{"compound": "WPd3", "space_group": "P4/mmm", "method": "MACE-MPA-0 (machine-learned potential)", "remark": "without LO-TO splitting", "maximum zone-center phonon frequency (no LO-TO splitting) [1/cm]": 196}
{"compound": "Ru2Cu3", "space_group": "R-3m", "method": "PET-OMat-S (machine-learned potential)", "remark": "without LO-TO splitting", "maximum zone-center phonon frequency (no LO-TO splitting) [1/cm]": 244}
{"compound": "TaWMo2Si2Ge6", "space_group": "Imm2", "method": "MACE-MPA-0 (machine-learned potential)", "remark": "without LO-TO splitting", "maximum zone-center phonon frequency (no LO-TO splitting) [1/cm]": 295}
{"compound": "Ba3SiO", "space_group": "Imma", "method": "MACE-MPA-0+D3(BJ) (machine-learned potential)", "remark": "without LO-TO splitting", "maximum zone-center phonon frequency (no LO-TO splitting) [1/cm]": 291}
{"compound": "SrCaAu4Sn4", "space_group": "P4mm", "method": "PET-OMat-S (machine-learned potential)", "remark": "without LO-TO splitting", "maximum zone-center phonon frequency (no LO-TO splitting) [1/cm]": 175}
{"compound": "C4F12O5Sb2", "space_group": "C2/c", "method": "HSE06+D3(BJ)", "remark": "without LO-TO splitting", "maximum zone-center phonon frequency (no LO-TO splitting) [1/cm]": 1716}
{"compound": "MnMo3Ga4", "space_group": "P4/mmm", "method": "PBEsol", "remark": "not the ground state; without LO-TO splitting", "maximum zone-center phonon frequency (no LO-TO splitting) [1/cm]": 252}
{"compound": "C5H8N4O4", "space_group": "Cc", "system": "at 4 GPa", "method": "rVV10", "remark": "without LO-TO splitting", "maximum zone-center phonon frequency (no LO-TO splitting) [1/cm]": 3449}
{"compound": "Fe7Mn3", "space_group": "P3m1", "method": "MACE-MPA-0 (machine-learned potential)", "remark": "without LO-TO splitting", "maximum zone-center phonon frequency (no LO-TO splitting) [1/cm]": 234}
{"compound": "USi3", "space_group": "Pm-3m", "system": "+1.5% biaxial strain in (001), no Poisson relaxation", "method": "PBEsol", "remark": "without LO-TO splitting", "maximum zone-center phonon frequency (no LO-TO splitting) [1/cm]": 313}
{"compound": "Be2Si2P3Bi", "space_group": "C2", "method": "PBEsol", "remark": "without LO-TO splitting", "maximum zone-center phonon frequency (no LO-TO splitting) [1/cm]": 588}
{"compound": "Pt3Al5", "space_group": "C2/m", "method": "EAM (force field)", "remark": "doubtful: it relaxed to a cell whose proportions differ from the given one's by over 8%; without LO-TO splitting", "maximum zone-center phonon frequency (no LO-TO splitting) [1/cm]": 319}
{"compound": "AgSbO2", "space_group": "R-3m", "method": "HSE06", "remark": "without LO-TO splitting", "maximum zone-center phonon frequency (no LO-TO splitting) [1/cm]": 665}
{"compound": "α-quartz SiO2", "space_group": "P3121", "method": "PBEsol", "remark": "without LO-TO splitting", "maximum zone-center phonon frequency (no LO-TO splitting) [1/cm]": 1140, "measured": "highest zone-centre phonon = 1157 cm⁻¹ (1.5 K, infrared reflectivity fit)"}
{"compound": "W2Ru7Ir", "space_group": "P3m1", "method": "PBEsol", "remark": "without LO-TO splitting", "maximum zone-center phonon frequency (no LO-TO splitting) [1/cm]": 254}
{"compound": "LiHfCoGe", "space_group": "F-43m", "method": "MACE-MPA-0 (machine-learned potential)", "remark": "without LO-TO splitting", "maximum zone-center phonon frequency (no LO-TO splitting) [1/cm]": 491}
{"compound": "Y2Ni3InGe4", "space_group": "P-4m2", "method": "MACE-MPA-0 (machine-learned potential)", "remark": "without LO-TO splitting", "maximum zone-center phonon frequency (no LO-TO splitting) [1/cm]": 280}
{"compound": "GdCu2O4", "space_group": "I4_1/a", "method": "MACE-MPA-0 (machine-learned potential)", "remark": "without LO-TO splitting", "maximum zone-center phonon frequency (no LO-TO splitting) [1/cm]": 569}
{"compound": "LiLuPtGe", "space_group": "F-43m", "method": "optB86b-vdW", "remark": "without LO-TO splitting", "maximum zone-center phonon frequency (no LO-TO splitting) [1/cm]": 341}
{"compound": "C10Br8", "space_group": "P2_1/c", "method": "r2SCAN+D3(BJ)", "remark": "without LO-TO splitting", "maximum zone-center phonon frequency (no LO-TO splitting) [1/cm]": 1529}
{"compound": "VCr4Mo2", "space_group": "R-3m", "method": "MACE-MPA-0 (machine-learned potential)", "remark": "without LO-TO splitting", "maximum zone-center phonon frequency (no LO-TO splitting) [1/cm]": 287}
{"compound": "SrCu2Ga2", "space_group": "P4/nmm", "method": "MACE-MPA-0 (machine-learned potential)", "remark": "without LO-TO splitting", "maximum zone-center phonon frequency (no LO-TO splitting) [1/cm]": 175}
{"compound": "Ge3SnS3Te", "space_group": "Amm2", "method": "PET-OMAD-S (machine-learned potential)", "remark": "without LO-TO splitting", "maximum zone-center phonon frequency (no LO-TO splitting) [1/cm]": 244}
{"compound": "C10H14FeN4O12", "space_group": "P-1", "system": "at 2 GPa", "method": "r2SCAN+rVV10", "remark": "without LO-TO splitting", "maximum zone-center phonon frequency (no LO-TO splitting) [1/cm]": 3640}
{"compound": "Mo3Fe", "space_group": "Pm-3n", "method": "PBEsol", "remark": "without LO-TO splitting", "maximum zone-center phonon frequency (no LO-TO splitting) [1/cm]": 314}
{"compound": "Cd3HgSSe3", "space_group": "P3m1", "method": "PET-MAD-S 1.6 (machine-learned potential)", "remark": "without LO-TO splitting", "maximum zone-center phonon frequency (no LO-TO splitting) [1/cm]": 260}
{"compound": "TaNi2Si2", "space_group": "I4/mmm", "method": "PBEsol", "remark": "without LO-TO splitting", "maximum zone-center phonon frequency (no LO-TO splitting) [1/cm]": 564}
{"compound": "C5H6O2", "space_group": "P2_1/c", "system": "at 4.5 GPa", "method": "HSE06+D3(BJ)", "remark": "without LO-TO splitting", "maximum zone-center phonon frequency (no LO-TO splitting) [1/cm]": 3289}
{"compound": "C14H24N2NiO15P4", "space_group": "C2/c", "system": "at 0.5 GPa", "method": "rVV10", "remark": "without LO-TO splitting", "maximum zone-center phonon frequency (no LO-TO splitting) [1/cm]": 3283}
{"compound": "Ni2CoAl4", "space_group": "R-3m", "method": "EAM (force field)", "remark": "without LO-TO splitting", "maximum zone-center phonon frequency (no LO-TO splitting) [1/cm]": 265}
{"compound": "Ni3Fe2Co", "space_group": "Amm2", "method": "PET-OMat-S (machine-learned potential)", "remark": "without LO-TO splitting", "maximum zone-center phonon frequency (no LO-TO splitting) [1/cm]": 282}
{"compound": "MoRuCu", "space_group": "I4mm", "method": "MACE-MPA-0 (machine-learned potential)", "remark": "without LO-TO splitting", "maximum zone-center phonon frequency (no LO-TO splitting) [1/cm]": 200}